First-principles data

According to M06-2X, wadsleyite (Mg2SiO4) (Imma) (+3.6% biaxial strain in the (001) plane) has a computed lowest direct band-gap energy E_dir of 9.515 eV. Measurements on unstrained Mg2SiO4 (forsterite, Pnma) find a band gap of 8.7 eV (300 K, normal-incidence specular reflectance).
According to HSE06+D3(BJ), C₃H₂₀N₄S₁₀ (Fmm2) (at 1.5 GPa) has a computed lowest direct band-gap energy E_dir of 2.539 eV.
At the DFT-HSE06 level, Pb₄SSe₂SnTe₂ (C2/m) shows a computed lowest direct band-gap energy E_dir of 0.683 eV.
At the DFT-HSE06 level, CdF₆Zr (R-3) shows a computed lowest direct band-gap energy E_dir of 8.489 eV.
According to DFT-PBEsol, Ba₄Hf₃O₁₀ (I4/mmm) (-1% uniaxial strain along [001]) has a computed lowest direct band-gap energy E_dir of 3.592 eV.
According to DFT-HSE06, In₂O₃ (C2/m) (-1.5% biaxial strain in the (001) plane) has a computed lowest direct band-gap energy E_dir of 2.263 eV. When unstrained In2O3 (Ia-3) is measured, the band gap is 2.7 eV.
At the DFT-HSE06 level, Bi₂LiNaSe₄ (P2/m) shows a computed lowest direct band-gap energy E_dir of 1.741 eV.
At the PBE0 level, CaF₆Si (R-3) (+1% uniaxial strain along [0001]) shows a computed lowest direct band-gap energy E_dir of 10.53 eV and a median photon energy of the optical transitions of 20.22 eV.
According to r2SCAN+D3(BJ), C₂H₄N₂Se₂ (P2₁/c) has a computed lowest direct band-gap energy E_dir of 1.980 eV.
At the HSE06@PBE level, AsKSn (P6₃mc) shows a computed lowest direct band-gap energy E_dir of 0.683 eV.
At the DFT-HSE06 level, Cd6SSeTe4 (P3m1) shows a computed lowest direct band-gap energy E_dir of 1.079 eV.
According to DFT-HSE06, MgZn2Cl6 (C2/m) (on the lattice of MgMn2Cl6) has a computed lowest direct band-gap energy E_dir of 5.757 eV.
At the HSE06+D3 level, C₄O₂S₄ (P2₁/c) shows a computed lowest direct band-gap energy E_dir of 3.579 eV and a hole eff. mass (directional harmonic avg.) of 4.104 m0.
At the DFT-HSE06 level, InSe (I4/mmm) (+0.5% biaxial strain in the (001) plane) (remark: doubtful) shows a computed lowest direct band-gap energy E_dir of 1.571 eV. Measurements on unstrained InSe (hexagonal layered) find a smallest direct gap of 1.4 eV.
According to MS-PBEl, SrHOCl (P63mc) (+0.75% biaxial strain in the (11-20) plane) has a computed lowest direct band-gap energy E_dir of 5.686 eV.
At the r2SCAN+rVV10 level, N-Nb₂O₅ (C2/m) (-1.5% biaxial strain in the (100) plane) shows a computed lowest direct band-gap energy E_dir of 2.676 eV. When unstrained Nb2O5 (orthorhombic, Pbam) is measured, the band gap is 3.5 eV.
At the GW (G0W0 from HSE06) level, Ge₂Pt₂SeTe (P2₁) (-1% uniaxial strain along [010]) shows a computed lowest direct band-gap energy E_dir of 1.544 eV.
At the DFT (LDA) level, Al₄AsIn₂PSb₄ (Cm) (+1.12% shear strain between [001] and [010]) (remark: doubtful: the gap is so narrow that the bands may be crossed or inverted) shows a computed lowest direct band-gap energy E_dir of 0.050 eV.
According to DD-RSH-CAM, K₂LiRb₃Sb₂ (R-3m) has a computed lowest direct band-gap energy E_dir of 1.658 eV.
At the DFT-r2SCAN level, Ge₂HfO₈Sn (C2/m) shows a computed lowest direct band-gap energy E_dir of 2.568 eV.
According to DFT-r2SCAN, Bi₂O₈Sr₃ (R-3m) (on the lattice of Sr3V2O8) has a computed lowest direct band-gap energy E_dir of 1.787 eV.
At the DFT-HSE06 level, Cd₂SeTe (P3m1) (+1% biaxial strain in the (11-20) plane) shows a computed lowest direct band-gap energy E_dir of 0.945 eV, a strain energy of 1.106 meV per atom and a mean in-plane stress (negative in compression) of 0.671 GPa.
At the PBE0 level, CdO₄Zn₃ (P-4m2) (-2.25% biaxial strain in the (001) plane) shows a computed lowest direct band-gap energy E_dir of 2.455 eV and a median photon energy of the optical transitions of 9.572 eV. In experiments on CdO4Zn3 (alloy, P63mc), the band gap is 2.46 eV (film, near-band-edge luminescence).
At the HSE06+D3(BJ) level, O₂Te (P4₂/mbc) shows a computed lowest direct band-gap energy E_dir of 4.791 eV and a median photon energy of the optical transitions of 7.796 eV. As measured, O2Te (alpha-O2Te (paratellurite), P41212) has a smallest direct gap of 3.79 eV (powder, diffuse reflectance spectroscopy).
According to DFT-HSE06, BaZrN2 (R-3m) (remark: doubtful) has a computed lowest direct band-gap energy E_dir of 0.778 eV. As measured, BaZrN2 (P4/nmm) has a smallest direct gap of 1.99 eV (298 K, diffuse reflectance).
At the DD-r2SCANH level, CsCl3 (R-3m) shows a computed lowest direct band-gap energy E_dir of 6.466 eV.
At the evGW0@r2SCAN level, Pb2CdS2Se (Imm2) (+2.25% shear strain between [001] and [100]) shows a computed lowest direct band-gap energy E_dir of 1.660 eV.
According to DFT (LDA), Ba₃In₂O₆ (I4/mmm) (-1.6% biaxial strain in the (001) plane) has a computed lowest direct band-gap energy E_dir of 1.545 eV.
At the DFT-r2SCAN level, CrH₃Li₃O₃ (R3) shows a computed lowest direct band-gap energy E_dir of 2.079 eV.
At the DFT-HSE06 level, HfTi3O8 (Immm) (+0.8% uniaxial strain along [100]) shows a computed lowest direct band-gap energy E_dir of 3.771 eV, a hole eff. mass (directional harmonic avg.) of 2.075 m0, a strain energy of 0.885 meV per atom and a uniaxial stress σ (positive in tension) of 3.254 GPa.
At the M06-SX level, Pb3SeTe2 (C2/c) shows a computed lowest direct band-gap energy E_dir of 1.134 eV.
According to rSCAN, BiCu₂LaO₂Te₂ (Cmm2) has a computed lowest direct band-gap energy E_dir of 0.786 eV.